* SnBr$_2$ [Pbcn, No. 60]: HSE computed band gap 2.63 eV [measured: SnBr2 (Pnma): band gap = 3.4 eV (powder, 300 K, diffuse reflectance)]
* FeKCs$_2$F$_6$ [Fm$\bar{3}$m, No. 225], element: Fe: r²SCAN+U (U by linear response) band gap by r2SCAN with its own U alone 4.68 eV